DFT-PBEsol gives In on the Zn site in B2 LaZn (1 in 16) a mean density of states in a window of roughly ±0.4 eV centred on EF of 0.923 states/eV per atom. PW91 predicts that a (0 0 1)-oriented ordered Zr0.2Ti0.8N surface [No. 87] (6.4 Å film) has a WF of 2.6 eV. HSE06@PBE predicts that a (0 0 1)-oriented scheelite-type zirconium germanate surface (10.5 Å film) has an ionization potential (IP) of 8.8 eV. DFT-PBEsol gives cadmium diphosphide [No. 98] a volume per atom of 22 Å^3/atom. In the lab, CdP2 (Pna21) shows a volume of 23.07 Å³/atom (diffraction). DFT (r2SCAN) predicts that the (11-20) surface of hexagonal diamond Si [P63/mmc] (15.3 Å film, hydrogen-capped) has an ionization potential (IP) of 4.6 eV. DFT-PBE gives the (0001) facet of low quartz (silica) (9.1 Å film) (remark: doubtful: it includes the strain energy of another functional's geometry) a surface energy σ of 2.3 J/m2. Experiment gives SiO2 (quartz, P3121) a mean surface energy of 0.78 J/m² (powder). DFT-PBEsol gives Mo substituting for Nb in CuNbO3 [R-3c] (1 in 8) a cell length a of 5.138 Å, a lattice parameter c of 14.25 Å, an avg. dopant–NN distance (6 neighbors) of 1.963 Å and a change in average atomic volume of -0.508 %. DFT-PBEsol predicts that the (1 1 1) facet of vacancy-ordered double perovskite cesium hexachloroplumbate(IV) [No. 225] (12.5 Å film) has a conduction band minimum below the vacuum level of 5.4 eV. PBE+D3(BJ) gives the (11-20) surface of CuPt-ordered Ga2AsSb [R3m] (4.2 Å film) a conduction band minimum below the vacuum level of 3.8 eV. DFT-PBE gives a freestanding sheet of niobium diselenide [No. 194] (5 layers) a WF of 5.6 eV. In the lab, NbSe2 (P63/mmc) shows a work function of 5.9 eV. DFT (r2SCAN) gives In on the Zn site in CuZnO2 [No. 160] (14.3% In) a mean density of states in a window of roughly ±0.4 eV centred on EF of 0.544 states/eV per atom. DFT-PBE gives Au substituting for Zn in MgZnO2 [R-3m] (under -1.5% of biaxial strain in the (0001) plane ({111} on the underlying cubic axes), 25% Au) a net spin magnetization integrated over the cell of 0.974 Bohr magnetons and a maximum local spin moment of 0.472 Bohr magnetons. DFT (LDA) gives Se on the S site (next to 2 Sc and 2 Zr) in Sc2ZrAs2S2 [No. 47] (1 in 8) a mean density of states in a window of roughly ±0.4 eV centred on EF of 0.367 states/eV per atom. optB88-vdW predicts that ordered Hf0.75Zr0.25Se2 [No. 10] has a computed direct gap Eg,dir of 0.463 eV. rev-vdW-DF2 predicts that a freestanding sheet of Mo3Se5Te [No. 8] (2 layers) has a computed energy gap of 1.1 eV. DFT-PBEsol predicts that the (0 0 1) facet of arsenopyrite (iron arsenic sulfide) (5.3 Å film) (remark: doubtful) has a mean NN distance of 2.183 Å, a film thickness t from the outermost nuclear positions of 3.367 Å and a minimum distance between any two atoms of 2.129 Å. DFT-PBEsol gives a (0 1 0)-oriented Cd2ZnTe3 surface [No. 44] (13.5 Å film) a conduction band minimum below the vacuum level of 3.9 eV. PBE+D3(BJ) gives ZrMoS4 [No. 8] (remark: doubtful) a mean density of states in a window of roughly ±0.4 eV centred on EF of 0.204 states/eV per atom. LDA (VWN) gives Zr2CO [P4/mmm] a computed energy gap of 0.0 eV. HSE03 predicts that ordered Ga0.4In0.6As [No. 8] has a computed widest gap in the density of states around EF of 0.263 eV and a computed HOMO-LUMO energy gap ΔEHL of 0.263 eV. DFT (LDA) predicts that a neutral In-on-P antisite defect (next to 1 Ga and 3 In) in CuPt-ordered In0.5Ga0.5P (28-atom cell) has a net spin magnetization integrated over the cell of 0.000 Bohr magnetons and a maximum local spin moment of 0.000 Bohr magnetons. DFT-PBEsol gives N on the O site (site 1 of 4) in W2ReO9 [No. 65] (1 in 18) a ΔE_sub of 2.9 eV. DFT (LDA) predicts that the (11-20) surface of Cd2SeTe [R3m] (4.5 Å film) has a surface energy σ of 0.3 J/m2. DFT-PBEsol gives BaCl2 [P-62m] a computed direct gap Eg,dir of 4.409 eV. DFT-PBE predicts that TaVO5 [No. 31] has a volume per atom of 13 Å^3/atom. When TaVO5 (Pnma) is measured, the volume is 16.19 Å³/atom (diffraction). DFT (LDA) gives Se substituting for S (6-fold site) in a sheet of GeBi2S2Te2 (1 in 8) a computed HOMO-LUMO energy gap ΔEHL of 0.089 eV. PBE+D3(BJ) gives Sb on the Mo site in TaMoS2Se2 [No. 187] (under -3% of biaxial strain in the (0001) plane (on the ordered crystal's own axes), 1 in 4) a ΔE_sub of 5.3 eV. PET-MAD-S 1.6 (machine-learned potential) gives ZrTa4C5 [No. 12] a Voigt–Reuss–Hill shear modulus of 148.4 GPa, an E_VRH of 371.4 GPa, an isotropic Poisson ratio (VRH) of 0.251, a longitudinal wave speed cL in a polycrystal of 5.936 km s⁻¹, an isotropic aggregate VS of 3.422 km s⁻¹ and a ΘD (elastic) of 501.7 K. Experimentally, ZrTa4C5 (Fm-3m) has a shear modulus of 178 GPa (298 K, about 91% dense), a Young's modulus of 406.4 GPa (298 K, about 91% dense) and a Poisson's ratio of 0.212 (298 K, about 89% dense). DFT-PBE gives a film, in (001) orientation, of molybdenum monoarsenide (about 10 Å thick) a cell length a of 3.381 Å, a cell length b of 6.051 Å, a mean NN distance of 2.499 Å and a thickness d from the bottommost to the topmost atom of 8.076 Å. DFT (r2SCAN) predicts that a neutral Ga-on-Al antisite defect in MgGaAlSe4 [No. 82] (35-atom cell) has a computed widest gap in the density of states around EF of 2.811 eV and a computed HOMO-LUMO energy gap ΔEHL of 2.811 eV. DFT-PBEsol gives a (1 1 0)-oriented platinum surface (6.9 Å film) a WF of 5.2 eV. As measured, the (110) surface of Pt (Fm-3m) has a work function of 5.5 eV (single crystal, (110) face). MACE-MPA-0+D3(BJ) (machine-learned potential) gives a neutral missing S atom (site 2 of 3) in HfSSe [No. 156] (36-atom cell, from the pure elements) a defect formation enthalpy ΔHf of 3.8 eV.